Simulation summary

Crystal & Symmetry & System & Method & V/N [Å3/atom] & lab value \\
\hline
Sn3GeSi2N8 & Imm2 & ε_biax = -1.6% in the (010) plane & PET-OMAD-S (machine-learned potential) & 10.7 & - \\
fcc Pt & - & - & PW91 & 15.7 & volume = 15.08 Å³/atom (diffraction) \\
CaZn2P2 & P-3m1 & ε_biax = +2% in the (0001) plane & PBEsol & 19.1 & unstrained CaZn2P2 (P-3m1): volume = 19.31 Å³/atom (diffraction) \\
ordered W0.5Mo0.5N & P3m1 & ε_biax = +1% in the (10-10) plane & PBE & 12.0 & - \\
SnSi2 & P6/mmm & at 3 GPa & PBEsol & 18.5 & - \\
SnHfSi2O8 & Imm2 & pressure: 5 GPa & PET-MAD-S 1.6 (machine-learned potential) & 9.8 & - \\
CuGaI4 & P2/m & at 1.5 GPa & LDA & 27.1 & CuGaI4 (I-4) at ambient pressure: volume = 35.91 Å³/atom (diffraction) \\
SnSi3O8 & R3m & at 7.5 GPa & rigid-ion Morse (force field) & 18.5 & - \\
Zr4CdGeC2 & P-6m2 & - & PET-MAD-S 1.6 (machine-learned potential) & 17.5 & - \\
ordered Ge0.5Si0.5O2 & Cmmm & uniaxial [001] strain of +1.2% & PBEsol & 8.7 & - \\
AgGaSeTe & R3m & - & PBE+D3(BJ) & 24.8 & - \\
PtNi2 & P-3m1 & - & PBE & 12.8 & - \\
Mg3Sb & Pm-3m & - & PET-OMAD-S (machine-learned potential) & 22.4 & - \\
Ga4PAs2Sb & Pm & - & PET-OMat-S (machine-learned potential) & 24.6 & - \\
Y3CH5 & P-62m & - & PBEsol & 12.2 & - \\
CaMg2Bi2 & P-3m1 & +0.5% biaxial strain in the (0001) plane & PBEsol & 29.7 & unstrained CaMg2Bi2 (P-3m1): volume = 29.57 Å³/atom (173 K, diffraction) \\
3R-CuScO2 & - & - & PET-MAD-S 1.6 (machine-learned potential) & 12.7 & volume = 12.75 Å³/atom (diffraction) \\
ordered PdSn0.5Ge0.5 & Pmn21 & uniaxial [100] strain of -1% & r2SCAN & 17.8 & - \\
YScO3 & P63/mmc & - & PET-MAD-S 1.6 (machine-learned potential) & 13.5 & - \\
La3Si2 & P4/mbm & pressure: 2 GPa & SevenNet-l3i5 (machine-learned potential) & 27.1 & - \\
MnNi3 & P4/mmm & uniaxial [001] strain of +0.8% & MEAM (force field) & 11.3 & unstrained MnNi3 (Pm-3m): volume = 11.60 Å³/atom (diffraction) \\
Ru2Co5Ni & P4/mmm & - & PBEsol & 11.1 & - \\
ordered SnS1.25Se0.75 & Pm & Pm configuration, 54% heteroatomic pairs & r²SCAN+D3(BJ) & 24.3 & - \\
NiSe & F-43m & - & PBEsol & 18.1 & NiSe (P63/mmc): volume = 15.55 Å³/atom (diffraction) \\